- Ti2FeH2 [I4/mmm]: LDA D(E) averaged from about 0.2 eV below to about 0.2 eV above E_F 0.294 states/eV per atom
- chalcopyrite CuAlSe2 [I-42d], +2% biaxial strain in the (100) plane, other dimensions held: r2SCAN (remark: doubtful) ε(0) 9.2; vs lab value: unstrained CuAlSe2 (I-42d): static permittivity = 8.28 (in the basal plane, polarised infrared reflectivity)
- InRhTiMg [No. 216]: GW (G0W0@r²SCAN) calculated E_g (direct) 1.374 eV
- HfZrTa2Si2 [Cm]: vdW-DF-cx atomic volume 17.1 Å³/atom
- ordered Mg0.25Cd0.75Te0.75S0.25 [No. 8]: GW (G0W0@PBEsol) calculated energy band gap 1.83 eV
- W3Te5O [No. 8]: LDA calculated E_g (direct) 0.881 eV
- CuPd2Ti [No. 139]: PET-OMat-S (machine-learned potential) atomic volume 14.4 Å³/atom
- Ag3Na2Br5 [No. 12]: MACE-MPA-0 (machine-learned potential) VRH shear modulus G 9.46 GPa, Hill-averaged Young's modulus 25.58 GPa, Poisson's ratio ν_H in the Hill approximation 0.352, longitudinal wave speed c_L in a polycrystal 2.910 km s⁻¹, shear sound speed (polycrystalline) 1.389 km s⁻¹, Θ_D (elastic) 156.9 K
- AlBNP [No. 25], uniaxially strained by -1.2% along [001]: PBEsol atomic volume 11.0 Å³/atom
- WSi2C3 [No. 186]: MS-PBEl atomic volume 11.3 Å³/atom
- ordered Cs2.5Rb0.5Au2I [No. 12]: r2SCAN atomic volume 50.7 Å³/atom
- Rh5Mg [No. 155]: r²SCAN+SOC enthalpy of formation -0.12 eV/atom
- CdLiKSe2 [No. 156]: LAK (remark: doubtful: it includes the strain energy of another functional's geometry) enthalpy of formation -1.20 eV/atom
- LaK3Br6 [No. 12]: MACE-MPA-0+D3(BJ) (machine-learned potential) enthalpy of formation -2.13 eV/atom
- Pt2P3N [No. 4], uniaxially strained by -1.5% along [010]: r2SCAN d_max from Pt to its first coordination shell 2.426 Å, average strain perpendicular to the loading direction 0.324 %
- Bi3SbSi2O10 [P1]: r2SCAN ε(0) 28.0
- ordered Mg0.2Zn0.8S0.6Se0.4 [No. 160]: HSE06 calculated energy band gap 2.73 eV
- Cu2LiAsS4 [No. 121]: SevenNet-0 (machine-learned potential) (remark: without LO-TO splitting) maximum zone-center phonon frequency (no LO-TO splitting) 322 cm^-1
- rutile GeO2 [P42/mnm]: r2SCAN a 4.411 Å, c-axis lattice parameter 2.870 Å, mass density 6.223 g/cc, mean nearest-neighbor separation 1.877 Å, minimum first-shell distance around Ge 1.877 Å, d_max from Ge to its first coordination shell 1.909 Å; vs lab value: a = 4.4, c = 2.87 Å (C4 (rutile) type), density = 6.239 g/cm³ (α, tetragonal, 293 K)
- MgCaGe [No. 194]: r2SCAN atomic volume 23.3 Å³/atom
- InCaN [No. 129], cell parameters taken from SrInN: optB86b-vdW D(E) averaged from about 0.2 eV below to about 0.2 eV above E_F 0.150 states/eV per atom
- TiHf2SiC4 [No. 156]: PBEsol Θ_D (elastic) 351.6 K
- PbCd4S3Te2 [No. 160]: PBEsol (remark: doubtful: the gap is so narrow that the bands may be inverted) harmonic average of the effective mass of holes over crystal directions 0.223 mₑ
- Hf2TiTe3H6 [Cm]: MS-PBEl atomic volume 13.2 Å³/atom